Computed values

When unstrained ZnP2 (P41212) is measured, the smallest direct gap is 2.46 eV (optical spectra). According to evGW0@r2SCAN, zinc diphosphide (ZnP2) (I4122) (using the CdP2 cell parameters) has a computed smallest direct gap of 1.987 eV.
According to DD-r2SCANH, LuAl2Ga2N5 (R3m) has a computed smallest direct gap of 3.932 eV.
According to rVV10, H6O2ICl (R3m) (-2% biaxial strain in the (0001) plane) has a computed smallest direct gap of 4.044 eV.
At the B3PW91 level, HZO (HfZrO4) (P-4m2) shows a computed smallest direct gap of 6.314 eV.
According to EV93, Ge4SSeTe2 (R3m) has a computed smallest direct gap of 0.808 eV.
According to DD-r2SCANH, SrCu2SiSSe3 (P1) has a computed smallest direct gap of 2.448 eV.
At the HSE level, Pb3Hg2SSe4 (R3m) shows a computed smallest direct gap of 0.855 eV and a hole mass (harmonic mean over directions) of 0.648 m_e.
According to GW (G₀W₀@HSE06), YPdP (F-43m) has a computed smallest direct gap of 1.204 eV.
According to r²SCAN, KAg2SbCl6 (R-3) has a computed smallest direct gap of 3.561 eV.
According to r²SCAN, MgSc2GeO6 (R-3) has a computed smallest direct gap of 5.412 eV.
According to MGGAC, SnBi2Te4 (R-3m) has a computed smallest direct gap of 1.047 eV.
According to PBEsol+D3(BJ), BaSrHgSb2 (Cmc21) (remark: doubtful: the gap is so narrow that the bands may be crossed or inverted) has a computed smallest direct gap of 0.144 eV.
At the HSE level, GaSiO3 (P-31m) shows a computed smallest direct gap of 5.442 eV and a hole mass (harmonic mean over directions) of 0.592 m_e.
As measured, Mg2GeO4 (spinel, Fd-3m) has an optical gap of 5.1 eV (film, spectroscopic ellipsometry). According to DD-r2SCANH, spinel magnesium orthogermanate (biaxially strained by +1% in the (001) plane) has a computed smallest direct gap of 6.949 eV.
At the HSE level, Li2NaInI4 (P2/m) shows a computed smallest direct gap of 3.352 eV.
According to GGA-PBEsol, In2SnTeO8 (Cmmm) has a computed smallest direct gap of 0.558 eV.